First-principles data

[PBEsol] Fe₂PtPd in #25, spin-unpolarized: density of states within about 0.4 eV of the Fermi level = 1.917 states/eV per atom, energy relative to the ferromagnetic start = 508.9 meV per Fe atom
[PBEsol] AgCoAl in #107, +4.5% biaxial (001) strain at constant perpendicular cell length: lowest optical phonon at the zone centre (negative if imaginary) = 111.9 cm⁻¹
[r2SCAN] Hf₃ZrNb₂N₆ in #156, +1.2% (0001) biaxial strain (remark: doubtful): energy relative to the unstrained cell = 4.801 meV/atom
[LDA] Cu2ZnGeTe4 in I-42m, +1.6% biaxial strain in the (001) plane: volume = 25.9 Å³ per atom
[LDA] Hf₅C₂N₃ in #166, -4.5% (0001) biaxial strain: calculated band gap = 0.00 eV
[EAM (force field)] Fe₃Pd₅ in #6: volume = 13.7 Å³ per atom
[PBEsol] NaCl-type calcium monoselenide, under uniaxial strain of +2.4% in the [111] direction (remark: without LO-TO splitting): highest zone-center phonon = 179 cm⁻¹; vs observed: unstrained CaSe (Fm-3m): highest zone-centre phonon 168 cm⁻¹ (single crystal, infrared reflection)
[r2SCAN] Ag₄CuNiSn₂ in #25: formation energy = 0.10 eV per atom
[LDA] GeY2Sb2Te7 in P3m1: electron effective mass = 0.40 electron masses
[r2SCAN] CsCl-type PdMg in #221: density = 6.914 g/cm³, mean distance to the nearest neighbour = 2.732 Å, lattice constant a = 3.155 Å, mean distance from the Mg site to its 8 nearest neighbours = 2.732 Å; vs observed: a = 3.12 Å (diffraction)
[AM05] rocksalt cadmium(II) telluride: density of states within about 0.2 eV of the Fermi level = 0.447 states/eV per atom, mean Fermi velocity = 5.931 10⁵ m/s
[PBEsol] InAl₂GaAs₃Sb in #1, ordered, space group P1, 58% unlike pairs (remark: doubtful: it relaxed to a cell whose proportions differ from the given one's by over 8%): calculated band gap = 0.35 eV